{"formula": "C16H8F6O6S2", "sg": "P-1", "xc": "N12", "remark": "doubtful", "hole mass (harmonic mean over directions) [m_e]": 3.771}
{"formula": "CoNiAl", "sg": "I4mm", "xc": "LDA (VWN)", "net magnetic moment [μB/atom]": 0.20}
{"formula": "AlIrO4", "sg": "Pmmn", "xc": "PBEsol", "volume [Å³/atom]": 9.8}
{"formula": "CHf2Tl", "sg": "P63/mmc", "case": "uniaxial strain ∥ [0001]: +1.5%", "xc": "HSE06", "density of states within about 0.2 eV of the Fermi level [states/eV per atom]": 0.167}
{"formula": "Au3C6N6NaPd", "sg": "P312", "case": "under 8 GPa", "xc": "r2SCAN", "lattice constant a [Å]": 5.736, "lattice constant c [Å]": 8.321, "density [g/cm³]": 6.138, "mean distance to the nearest neighbour [Å]": 1.434, "shortest distance from Pd to its first shell of neighbours [Å]": 2.129, "longest distance from Pd to its first shell of neighbours [Å]": 2.129}
{"formula": "Cr7Si", "sg": "Pm-3", "xc": "LDA", "lowest optical phonon at the zone centre (negative if imaginary) [cm⁻¹]": 174.6}
{"formula": "AgAsMnTe4Zn", "sg": "I-4", "xc": "r2SCAN", "computed band gap [eV]": 0.71}
{"formula": "AgMgS4Zn2", "sg": "Ama2", "xc": "r2SCAN", "bulk modulus [GPa]": 68}
{"formula": "CsKP2Zn2", "sg": "P-3m1", "xc": "r2SCAN", "bulk modulus [GPa]": 41}
{"formula": "Al6AsP4Sb", "sg": "C222", "xc": "HLE16", "hole mass (harmonic mean over directions) [m_e]": 0.374}
{"formula": "Cl4Cs2F2Pb", "sg": "I4/mmm", "xc": "PBEsol+D3", "computed band gap [eV]": 1.19}
{"formula": "Pd3Ti", "sg": "Pmmn", "case": "(001)-plane biaxial strain: -1.5%", "observed": "unstrained Pd3Ti (Pm-3m): volume = 13.94 Å³/atom (diffraction)", "xc": "PBEsol", "volume [Å³/atom]": 14.3}